Within PET-OMat-S (machine-learned potential), Nb₂Co₄AlGa (No. 119) is found to have a bulk modulus of 184 GPa.
Within r2SCAN+rVV10, NiTe₂ (No. 63) is found to have an E_form of -0.18 eV atom⁻¹. Experimentally, NiTe2 (P-3m1) has a formation enthalpy of -21 kcal/mol, or -0.304 eV/atom (298 K).
Within rSCAN, Ni2In-type MnFeGe is found to have an electronic density of states near the Fermi level (within about 0.2 eV) of 0.946 states/eV per atom, a spin polarisation of the electronic states near the Fermi level of -64.17 % and a maximum local spin moment of 3.560 μ_B.
MoRh₂ (No. 139) was studied in AM05, where its mean atomic volume equals 14.0 Å^3/atom.
Within r2SCAN meta-GGA, YZnAl (No. 194) is found to have an a-axis lattice constant of 4.426 Å, a length of lattice vector c of 7.313 Å, a ρ of 4.853 g/cc and a mean nearest-neighbour (NN) spacing of 2.751 Å.
AgZn₅ (No. 65) was studied in vdW-DF-cx, where its electronic density of states near the Fermi level (within about 0.2 eV) equals 0.283 states/eV per atom.
Mn₃Ag₅ (No. 10) was studied in HSE06 hybrid DFT, where its calculated band gap equals 0.00 eV.
Within HSE06 hybrid DFT, La₂Ni₃Pd₄ (No. 69) is found to have a calculated band gap of 0.00 eV.
Within PET-OMat-S (machine-learned potential), InNbO₄ (No. 13) (+1.5% uniaxial strain along [010]) is found to have a mean atomic volume of 12.7 Å^3/atom. Measurements on unstrained InNbO4 (P2/c) find a volume of 11.96 Å³/atom (diffraction).
Ca2MoRuO6 (C2/m) was studied in PET-OMat-S (machine-learned potential) (remark: doubtful: it relaxed to a cell whose proportions differ from the given one's by over 8%; without LO-TO splitting), where its highest Γ-point phonon frequency equals 621 cm-1.
V₂ZrTaW₄Si₄ (No. 38) was studied in r2SCAN meta-GGA, where its elastic Debye temperature θ_D equals 441.0 K.
Hg₇Se₅Te₂ (No. 160) (-0.75% biaxial strain in the (0001) plane) was studied in r2SCAN meta-GGA, where its lattice strain perpendicular to the (0001) planes equals 0.667 %.